WGeSi in I4mm; GGA-PBE; volume 14.6 Å³/atom
chalcopyrite AgGaSe2; GGA-PBEsol; volume 24.3 Å³/atom; vs experimental value: volume 24.42 Å³/atom (diffraction)
zirconium niobium nitride ZrNbN2 in P-6m2; PET-OMAD-S (machine-learned potential); volume 11.0 Å³/atom
K3RbSeTe4 in Imm2, -0.5% biaxial strain in the (001) plane; PET-OMat-S (machine-learned potential); volume 43.7 Å³/atom
chromium tungsten vanadium oxide CrWVO6 in P-42_1m, -1.2% biaxial strain in the (001) plane; GGA-PBEsol; volume 10.1 Å³/atom
Pb3ZrTi2O9 in Cmmm; MACE-MPA-0 (machine-learned potential); volume 13.4 Å³/atom
WMoGeSi3 in Cm; r²SCAN; volume 13.8 Å³/atom
niobium molybdenum nitride NbMo3N4 in C2/m; PET-OMAD-S (machine-learned potential); volume 10.0 Å³/atom
Mg2Zn3S4Se in R3m, +1.5% biaxial strain in the (0001) plane; GGA-PBEsol; volume 21.6 Å³/atom
MnZrO3 in R3c, -1% biaxial strain in the (0001) plane; GGA-PBE; volume 12.2 Å³/atom
lead silicide PbSi9 in R3m; GGA-PBE; volume 22.1 Å³/atom
AlB7N8 in Imm2; PBE+D3(BJ); volume 9.5 Å³/atom
Ga3AlP2As2 in I2_12_12_1; GGA-PBEsol; volume 21.8 Å³/atom
lithium chloride LiCl in P6_3mc, +1.6% uniaxial strain along [0001]; GGA-PBE; volume 21.0 Å³/atom; vs experimental value: unstrained LiCl (Fm-3m): volume 17.00 Å³/atom (diffraction)
WTeCrMoSe12 in P4; PET-OMAD-S (machine-learned potential); volume 29.7 Å³/atom
RuCuAl4 in P4/mmm; PET-OMAD-S (machine-learned potential); volume 16.3 Å³/atom
ruthenium palladium germanide RuPdGe2 in P2_1, +2.4% biaxial strain in the (001) plane; GGA-PBE; volume 15.4 Å³/atom
TaNb2PO10 in Pm; r²SCAN; volume 13.1 Å³/atom
Ti2WC2Si in P6_3mc; GGA-PBE; volume 12.0 Å³/atom
lead aluminum hafnium oxide PbAl2HfO6 in P4/mmm; GGA-PBEsol; volume 10.1 Å³/atom
SnGe2SeTe2 in P3m1; MACE-MPA-0 (machine-learned potential); volume 28.7 Å³/atom
ordered Si0.5Sn0.5 in P3m1, at 4 GPa; PET-MAD-S 1.6 (machine-learned potential); volume 25.6 Å³/atom
chromium iron boride CrFeB2 in I4_1md; SevenNet-l3i5 (machine-learned potential); volume 8.3 Å³/atom
BaBiO2Br in I4mm; PET-OMAD-S (machine-learned potential); volume 22.0 Å³/atom